{"compound": "ordered Ga0.875Al0.125N", "space_group": "Cm, monoclinic", "system": "at 8 gigapascals", "method": "HSE06@PBE", "calculated band gap [eV]": 3.72}
{"compound": "OsMoTa2", "space_group": "Fm-3m, cubic", "system": "(111)-plane biaxial strain: +4.5%", "method": "HSE", "calculated band gap [eV]": 0.00}
{"compound": "Mo4TaSe10", "space_group": "P1, triclinic", "system": "at 3 gigapascals", "method": "HSE06+D3(BJ)", "calculated band gap [eV]": 0.00}
{"compound": "GaInCo2Ir2Hf2", "space_group": "P-4m2, tetragonal", "method": "OFR2", "calculated band gap [eV]": 0.00}
{"compound": "C7H4Br2O", "space_group": "P21, monoclinic", "method": "HSE06+D3", "calculated band gap [eV]": 3.59}
{"compound": "RhFe4Nb", "space_group": "F-43m, cubic", "system": "up-up-down-down antiferromagnetic order", "method": "WC", "calculated band gap [eV]": 0.00}
{"compound": "Ga3InBAs5", "space_group": "R3m, rhombohedral", "method": "HSE03", "calculated band gap [eV]": 0.00}
{"compound": "NbTaTi2O8", "space_group": "C222", "method": "LDA", "calculated band gap [eV]": 0.00}
{"compound": "AuNi2Ti", "space_group": "P4/mmm, tetragonal", "method": "HSE", "calculated band gap [eV]": 0.00}
{"compound": "Sn2GeS6", "space_group": "R-3, rhombohedral", "system": "constrained to the Sn2GeSe6 lattice", "method": "HSE", "calculated band gap [eV]": 2.00}
{"compound": "Ag3K2CsC6", "space_group": "C2/m, monoclinic", "method": "evGW0@r2SCAN", "calculated band gap [eV]": 4.55}
{"compound": "NiHf8Ge3", "space_group": "P422, tetragonal", "system": "+1.5% [100]/[001] shear strain", "method": "GGA-PBEsol", "calculated band gap [eV]": 0.00}
{"compound": "Pb4S3", "space_group": "R-3m, rhombohedral", "method": "HSE", "calculated band gap [eV]": 0.00}
{"compound": "Ga2Au2Pt3", "space_group": "R-3m, rhombohedral", "method": "GGA-PBEsol", "calculated band gap [eV]": 0.00}
{"compound": "In3PAs2", "space_group": "Pm", "system": "Pm order with 50% unlike pairs", "method": "GGA-PBEsol", "calculated band gap [eV]": 0.00, "measured": "In3PAs2 (alloy, F-43m): band gap = 0.7 eV (0 K, transmission edge and photoluminescence)"}
{"compound": "Zn2HgS2Te", "space_group": "I-4m2", "system": "at 1.5 GPa", "method": "DD-r2SCANH", "calculated band gap [eV]": 1.36}
{"compound": "Ba4SbTe2I", "space_group": "Fmmm", "method": "HSE03", "calculated band gap [eV]": 1.04}
{"compound": "RuLaBa2O6", "space_group": "R-3, rhombohedral", "system": "+1% axial strain in the [0001] direction", "method": "HSE", "calculated band gap [eV]": 2.24}
{"compound": "CoEr2BaO5", "space_group": "Immm, orthorhombic", "method": "HSE", "remark": "doubtful", "calculated band gap [eV]": 2.05}
{"compound": "Ga2Cu2S3Te", "space_group": "C2, monoclinic", "method": "DD-RSH-CAM", "calculated band gap [eV]": 2.02}
{"compound": "CuAsTe3", "space_group": "Cmc21, orthorhombic", "method": "vdW-DF3-opt2", "remark": "doubtful: so small a gap may close between the k-points", "calculated band gap [eV]": 0.02}
{"compound": "GaTlSSe", "space_group": "P63mc, hexagonal", "system": "+1.2% axial strain in the [11-20] direction", "method": "SCAN0", "calculated band gap [eV]": 1.67}
{"compound": "TiGeO4", "space_group": "I-4, tetragonal", "method": "r2SCAN+D3(BJ)-ATM", "calculated band gap [eV]": 4.59}
{"compound": "NiTiGe", "space_group": "P-6m2, hexagonal", "system": "constrained to the TiIrGe lattice", "method": "LDA", "calculated band gap [eV]": 0.00}